compound	space group	method	result	observed
Ni₇Zr₂	C2/m	r2SCAN	energy of formation -0.40 eV per atom	formation enthalpy -365.4 kJ/mol (298 K, direct synthesis calorimetry)
CoBaSi₂	Pmmn	r2SCAN	density 5.18 g/cm³; energy above competing phases 44 meV/atom; cohesive energy 4.49 eV/atom; states at Fermi level 0.59 per eV per atom	-